1. NaLiSbAsO6 in R3: r2SCAN+rVV10 atomic volume 11.3 Å³ per atom
2. BaCoN in Pnma: r2SCAN atomic volume 20.7 Å³ per atom
3. Al2GeSb2SiO12 in Cmm2: G0W0@r2SCAN one-shot GW band gap 5.21 eV
4. TiCuSi in P4/nmm: r2SCAN density 5.62 g/cm3, E_hull (compound itself excluded from the hull) 11 meV/atom, cohesive energy (E_coh) 4.97 eV/atom, DOS at EF 0.42 per eV per atom
5. Sr2Pb3O8 in C2/m: r2SCAN magnetic moment 0.00 μB/atom
6. CsBaRu2Ir2As4 in P-4m2: r2SCAN elastic shear modulus 39 GPa, elastic modulus 98 GPa
7. CaCd(AsO4)(OH) in Pnnm: r2SCAN magnetic moment 0.00 μB/atom
8. MgPtGe(20-21) slab in P-62m: PBEsol γ_surf 1.18 J/m²
9. Ta9S in P4/mmm: r2SCAN+D4 magnetic moment 0.00 μB/atom
10. WPt7 in Fm-3m: r2SCAN elastic shear modulus 77 GPa, elastic modulus 212 GPa
11. dibarium silicide (Ba2Si) in Pnma: PBEsol ΔHf -0.37 eV/atom; vs measured: formation enthalpy = -107 kJ/mol (powder, Knudsen effusion vapour pressures)
12. Ga(NH2)F2 in P2_12_12_1: r2SCAN conduction-band density of states effective mass 0.48 m_e, hole density-of-states effective mass 1.66 m_e, smallest splitting between the lowest and next conduction bands near the conduction band minimum 2.15 eV, smallest principal value of the conduction-band effective mass tensor 0.46 m_e, electron effective mass in the heaviest direction 0.53 m_e, absolute CBM offset between spin channels 0.00 eV
13. Sr5Ru8O24(O2)2 in P-1: r2SCAN magnetic moment 0.00 μB/atom
14. W3Ga2Si4(001) slab in I4/mmm: r2SCAN+rVV10 work function φ 3.73 eV
15. BiZnF7 in Pmma: HSE06 theoretical Eg^dir 3.40 eV, theoretical band gap including spin-orbit coupling 3.24 eV
16. Cu5Sb4Te5 in Imm2, (100) surface, slab: large: RPBE E_ads(F) from RPBE 0.47 eV
17. Sc3Te4 in R-3m: r2SCAN+rVV10 atomic volume 28.5 Å³ per atom
18. ScCo2P2(102) slab in I4/mmm: r2SCAN work function φ 4.46 eV
19. Cs4Li4Cu2Ga2Se5S3 in C2, (42-3) surface: r2SCAN (remark: may be polar) γ_surf 0.33 J/m²
20. Na2ThOs4Si2P2 in Immm: r2SCAN ΔHf -0.20 eV/atom
21. ScZrNi6(11-20) slab in P-6m2: r2SCAN work function φ 3.95 eV
22. KPtO3(111) slab in Pn-3: r2SCAN γ_surf 1.09 J/m²
23. Lu3C in P-3m1: LDA bulk modulus B0 68 GPa
24. ordered Ge0.375Si0.625 in P-3m1: r2SCAN+rVV10 elastic shear modulus 63 GPa, elastic modulus 154 GPa
25. Na2Ta3Ru8In2Sn5 in P4/mmm: r2SCAN+rVV10 magnetic moment 0.00 μB/atom
26. lanthanum diselenide (LaSe2) in P2_1/c: r2SCAN+rVV10 theoretical electronic band gap 0.44 eV; vs measured: LaSe2 (P21/c): band gap = 1.06 eV (film, optical transmission)
27. LaBiIn2S6 in Pmn2_1: r2SCAN+rVV10 magnetic moment 0.00 μB/atom
28. chalcopyrite BeGeAs2, elements: metals: r2SCAN minimum anti-site pair energy 0.84 eV
29. HgBeTe2 in I-42d: HSE06 theoretical Eg^dir 1.83 eV, theoretical band gap including spin-orbit coupling 1.54 eV
30. CsPt5SbTe2 in Cmmm: r2SCAN atomic volume 24.1 Å³ per atom
31. hexagonal ditungsten trinitride(0001) slab: r2SCAN γ_surf 0.05 J/m²
32. Ba11Ca6MgB12N24 in Cm: r2SCAN+rVV10 ΔHf -1.32 eV/atom